* LiAl3 (space group I4/mmm, #139): r2SCAN, from the optical spectrum free-carrier plasma energy 8.56 eV
* LiAu2Al (space group Fm-3m, #225), wavelength: 633, thickness: 10: r2SCAN, from the optical spectrum free-carrier plasma energy 8.70 eV
* Zr6CoSb2 (space group P-62m, #189), wavelength: 633, thickness: 10: r2SCAN, from the optical spectrum free-carrier plasma energy 3.18 eV
* Ba2Sb3 (space group Immm, #71): r2SCAN+rVV10, from the optical spectrum free-carrier plasma energy 3.80 eV
* Nb5Te4 (space group I4/m): r2SCAN+rVV10, from the optical spectrum free-carrier plasma energy 2.81 eV
* Ba2Ru2Ge (space group Immm, #71), wavelength: 633, thickness: 10: PBEsol, from the optical spectrum free-carrier plasma energy 3.82 eV
* Na2Li4Au3In3 (space group I-4m2, #119): r2SCAN, from the optical spectrum free-carrier plasma energy 6.31 eV
* Y2PdPt (space group Fm-3m, #225): r2SCAN, from the optical spectrum free-carrier plasma energy 6.05 eV
* K2Ba2Pt (space group P3m1, #156): r2SCAN+rVV10, from the optical spectrum free-carrier plasma energy 2.73 eV
* epsilon-titanium monoxide: r2SCAN+rVV10, from the optical spectrum free-carrier plasma energy 1.93 eV
* BaPtBi (space group P213, #198), wavelength: 633, thickness: 10: PBEsol, from the optical spectrum free-carrier plasma energy 1.18 eV
* Lu2Hf2TaAg3 (space group P4/mmm, #123), wavelength: 633, thickness: 10: r2SCAN, from the optical spectrum free-carrier plasma energy 4.28 eV
* 1T-tantalum(IV) sulfide (space group P-3m1, #164): r2SCAN, from the optical spectrum free-carrier plasma energy 4.82 eV [measured: TaS2 (P63/mmc): plasma energy = 2.98 eV (roughly, in the basal plane, from the integrated optical conductivity, on a single crystal)]
* Na2Ca5O5 (space group I4/mmm, #139), wavelength: 633, thickness: 10: r2SCAN, from the optical spectrum free-carrier plasma energy 2.73 eV
* LiNiSb (space group R-3m, #166): r2SCAN, from the optical spectrum free-carrier plasma energy 4.92 eV
* MgCu3Al4Sn (space group I-4m2, #119): r2SCAN, from the optical spectrum free-carrier plasma energy 6.63 eV
* KPtSi (space group Pnma, #62): r2SCAN+rVV10, from the optical spectrum free-carrier plasma energy 3.20 eV
* Nb5GaSn2 (space group I4/mcm, #140): r2SCAN, from the optical spectrum free-carrier plasma energy 2.93 eV
* Mg2CuAl3 (space group P63/mmc, #194): r2SCAN, from the optical spectrum free-carrier plasma energy 5.83 eV
* NaNb4O6 (space group P4/mmm): r2SCAN, from the optical spectrum free-carrier plasma energy 3.53 eV
* BaTl2Sb (space group P4/mmm, #123), wavelength: 532, thickness: 10: PBEsol, from the optical spectrum free-carrier plasma energy 4.44 eV
* Li5Pt3Sb3 (space group R3m, #160): r2SCAN, from the optical spectrum free-carrier plasma energy 5.10 eV
* LiTiPd2 (space group Fm-3m, #225): r2SCAN, from the optical spectrum free-carrier plasma energy 5.57 eV
* Sc2SeI2 (space group P-3m1, #164), wavelength: 633, thickness: 10: r2SCAN, from the optical spectrum free-carrier plasma energy 2.10 eV